- rock salt titanium carbide in Fm-3m, cubic: LAK cell volume per atom 10.3 A^3/atom [observed: volume 10.13 Å³/atom (diffraction)]
- HfAu2 in I4/mmm: hybrid DFT (HSE06) net magnetic moment μ 0.09 μB per atom
- ZnHo<sub>2</sub>BaO<sub>5</sub> in Pnma, orthorhombic: DFT (r2SCAN) (remark: of the electrons alone, at long wavelengths) RI 2.05, refractive index anisotropy (Δn) 0.0197
- w-indium nitride: BEEF-vdW lattice parameter a 3.595 angstrom, c 5.819 angstrom [observed: a = 3.544, c = 5.718 Å (wurtzite)]
- CuDyGe in P6<sub>3</sub>mc, hexagonal: BEEF-vdW longitudinal sound velocity 4.34 km s⁻¹, shear-wave speed 2.55 km s⁻¹, Debye temperature T<sub>D</sub> 312 K
- jeppeite (potassium hexatitanate), single point on the r2SCAN geometry: DD-RSH-CAM calculated direct band gap 5.92 eV [observed: band gap 3.5 eV (powder)]
- Al<sub>4</sub>BaSe<sub>7</sub> in Pc, monoclinic, using the r2SCAN-rVV10 relaxed structure: hybrid DFT (HSE06) calculated E<sub>g</sub> 3.33 eV
- β-triniobium octabromide: vdW-DF2 formation energy from the elements -0.97 eV per atom
- delta-erbium(III) sulfide in P2<sub>1</sub>/m, monoclinic: OFR2 (remark: 4f levels left out) calculated E<sub>g</sub> 1.50 eV [observed: band gap 2.58 eV (monoclinic, single crystal)]
- ZnNa<sub>2</sub>Ge<sub>2</sub>S<sub>6</sub> in Cc, monoclinic: PBE0 cell volume per atom 23.9 A^3/atom [observed: volume 22.68 Å³/atom (293 K, diffraction)]
- rhombohedral B4C in R-3m: HSE06+D3 calculated E<sub>g</sub> 2.51 eV [observed: band gap 2.1 eV (rhombohedral, 298 K, listed as direct)]
- Bi<sub>2</sub>I<sub>4</sub>O<sub>13</sub> in P2<sub>1</sub>2<sub>1</sub>2<sub>1</sub>, orthorhombic: r2SCAN+D4 cell volume per atom 15.6 A^3/atom [observed: volume 15.62 Å³/atom (163 K, diffraction)]
- SnCs<sub>2</sub>P<sub>2</sub>Se<sub>6</sub> in P2<sub>1</sub>/c, monoclinic: DFT-PBEsol formation energy from the elements -0.60 eV per atom
- K2Mn(SO4)2·2H2O in P-1: r2SCAN+D4 lattice parameter a 6.501 angstrom, b-axis lattice constant 7.243 angstrom, c 10.643 angstrom, interaxial angle alpha 72.69 degrees, unit-cell angle β 74.16 degrees, unit-cell parameter γ 70.17 degrees
- magnesium ferrite in Imma, orthorhombic: DFT-PBEsol lattice parameter a 5.817 angstrom, b-axis lattice constant 5.945 angstrom, c 8.205 angstrom
- Sc<sub>5</sub>Ge<sub>3</sub> in P6<sub>3</sub>/mcm, hexagonal: optB88-vdW formation energy from the elements -0.88 eV per atom
- rock-salt KCl in Fm-3m: B3LYP stiffness matrix element C33 36.8 GPa, stiffness matrix element C44 7.0 GPa, stiffness matrix element C66 7.0 GPa [observed: C44 6.3 GPa (300 K)]
- rock salt lithium hydride: r2SCAN+rVV10 G<sub>iso</sub> 45.1 GPa, orientation-averaged Young's modulus 95.9 GPa, Poisson's ratio (polycrystalline average) 0.0637, stiffness matrix element C11 85.5 GPa, stiffness matrix element C12 12.2 GPa, stiffness matrix element C13 12.2 GPa [observed: shear modulus 36.5 GPa (polycrystal, 298 K, 7Li isotope, Voigt average of single-crystal constants, ultrasound), Young's modulus 77.6 GPa (polycrystal, 298 K, 7Li isotope, ultrasound), Poisson's ratio 0.106 (isotropic average of measured elastic constants), C11 66.33 GPa (single crystal, 298 K, natural Li isotopes, adiabatic), C12 14.93 GPa (B1, single crystal, 298 K)]
- antifluorite magnesium germanide in Fm-3m, cubic: HSEsol (remark: of the electrons alone, at long wavelengths) RI 3.65, refractive index anisotropy (Δn) 0.000 [observed: refractive index 3.9 (at 550 nm, approximate value)]
- GdFeO3-type barium zirconium sulfide: DFT (r2SCAN) ε(0) 75.2 [observed: static permittivity 80 (distorted perovskite (GdFeO3 type), single crystal, impedance spectroscopy)]
- magnesium oxide in Fm-3m, cubic, single point on the r2SCAN geometry: RPA binding energy per atom relative to free atoms 4.98 eV per atom [observed: cohesive energy 1000 kJ/mol (not a direct heat of vaporisation)]
- CsCl-type IrZr: revPBE+D3 lattice parameter a 3.256 angstrom [observed: a = 3.318 Å (diffraction)]
- MAX-phase chromium aluminum carbide: RPBE spin moment of chromium 0.74 μ_B, spin moment of carbon 0.03 μ_B
- sphalerite-type cadmium telluride: vdW-DF2 bulk modulus K 29 GPa [observed: bulk modulus 44.5 GPa (zincblende)]